Task: estimate the r2SCAN result for SnGe (space group P3m1) (at 3 GPa).
Answer: volume 27.6 Å³ per atom

Task: estimate the LDA result for rhombohedral Al3GaInAs5 (space group R3m).
Answer: volume 23.3 Å³ per atom

Q: What does r2SCAN+rVV10 give for La2Fe2Al2C (space group C2/m)?
A: The volume is 18.7 Å³ per atom.

Q: What does r2SCAN+D3(BJ) give for trigonal ordered GaSe0.5S0.5 (space group P3m1) (+0.5% uniaxial strain along [1-100])?
A: The volume is 23.1 Å³ per atom.

Q: What does WC give for tetragonal Cd2SiO4 (space group I4/mmm)?
A: The volume is 10.5 Å³ per atom.

Q: What does optB88-vdW give for tetragonal CuNiRu (space group I4mm)?
A: The volume is 12.3 Å³ per atom.

Q: What does PBEsol give for rhombohedral GaLuB2O6 (space group R-3)?
A: The volume is 9.9 Å³ per atom.

Q: What does PBEsol give for hexagonal Cu3N (space group P6322)?
A: The volume is 10.6 Å³ per atom.
Experiment gives Cu3N (Pm-3m) a volume of 13.87 Å³/atom (diffraction).

Q: What does PBEsol give for CuSiP2 (space group P-4m2)?
A: The volume is 17.3 Å³ per atom.

Task: estimate the r2SCAN result for orthorhombic SnHgCu2Se2Te2 (space group Fmm2).
Answer: volume 27.4 Å³ per atom

Q: What does mBEEF give for cubic BiAgCs2Cl6 (-2.4% biaxial strain in the (001) plane)?
A: The volume is 32.2 Å³ per atom.
Measurements on unstrained BiAgCs2Cl6 (Fm-3m) find a volume of 31.43 Å³/atom (293 K, diffraction).

Task: estimate the WC result for tetragonal NiMoW2 (space group P4/mmm).
Answer: volume 14.4 Å³ per atom

Q: What does r2SCAN+D3(BJ) give for Al2SnSi3O11 (space group P1)?
A: The volume is 13.2 Å³ per atom.

Q: What does MACE-MPA-0+D3(BJ) (machine-learned potential) give for SrZn2TeO6 (space group R-3)?
A: The volume is 14.0 Å³ per atom.

Task: estimate the GFN1-xTB (tight binding) result for fluorite-type CoSi2 (space group Fm-3m) (-3% uniaxial strain along [111]).
Answer: volume 13.6 Å³ per atom
In experiments on unstrained CoSi2 (Fm-3m), the volume is 12.87 Å³/atom (diffraction).

Task: estimate the HISS+SOC result for orthorhombic PdIrGeSi (space group Pmn21).
Answer: volume 14.8 Å³ per atom

Task: estimate the MACE-MPA-0 (machine-learned potential) result for tetragonal In2Ba3O6 (space group I4/mmm) (-2% biaxial strain in the (110) plane).
Answer: volume 17.6 Å³ per atom
Experimentally, unstrained In2Ba3O6 (I4/mmm) has a volume of 17.33 Å³/atom (diffraction).

Q: What does rVV10 give for V3S2Se3Te (space group Cm)?
A: The volume is 20.8 Å³ per atom.

Q: What does rev-vdW-DF2 give for cubic In2Zr6N (space group Fm-3m)?
A: The volume is 20.1 Å³ per atom.

Q: What does PBEsol give for hexagonal Cd2Mg3Sr (space group P6/mmm)?
A: The volume is 25.5 Å³ per atom.

Q: What does PBEsol give for tetragonal Ga2AlPAs2 (space group I-4m2)?
A: The volume is 21.8 Å³ per atom.

Task: estimate the TM result for orthorhombic Cd2MgTe3 (space group Cmc21) (-2.25% uniaxial strain along [001]).
Answer: volume 33.7 Å³ per atom

Task: estimate the PET-OMAD-S (machine-learned potential) result for rhombohedral GaAl2As3 (space group R3).
Answer: volume 22.9 Å³ per atom

Task: estimate the HSE06 result for Mg5CdZn4Sn2 (space group I4/mmm) (+2.4% biaxial strain in the (001) plane).
Answer: volume 20.6 Å³ per atom

Q: What does r2SCAN give for NaAlSbH (space group P63mc)?
A: The volume is 22.3 Å³ per atom.

Q: What does r2SCAN+D3(BJ)-ATM+SOC give for orthorhombic CuZnLa2 (space group Amm2)?
A: The volume is 25.3 Å³ per atom.

Q: What does MACE-MPA-0 (machine-learned potential) give for orthorhombic CdSrBaSb2 (space group Cmc21)?
A: The volume is 35.7 Å³ per atom.

Q: What does r2SCAN give for monoclinic NiPt2Nb (space group C2/m)?
A: The volume is 14.6 Å³ per atom.

Q: What does SevenNet-0 (machine-learned potential) give for Zr2NiZn (space group P4/mmm)?
A: The volume is 17.5 Å³ per atom.

Task: estimate the PBEsol result for Mg5SSe4 (space group Immm).
Answer: volume 19.7 Å³ per atom

Task: estimate the r2SCAN+D3(BJ) result for triclinic SnHfSe4 (space group P-1).
Answer: volume 26.0 Å³ per atom

Q: What does PET-OMat-S (machine-learned potential) give for Al5P2As2Sb (space group I-4m2)?
A: The volume is 23.6 Å³ per atom.